How well do first-principles methods describe C2S7Cl6 (P-1)?

### Volume
| source | value | notes |
|---|---|---|
| r2SCAN+rVV10 | 24.63 Å³/atom | calculated |
| r2SCAN+D4 | 25.35 Å³/atom | calculated |
| measured | 25.15 Å³/atom | diffraction |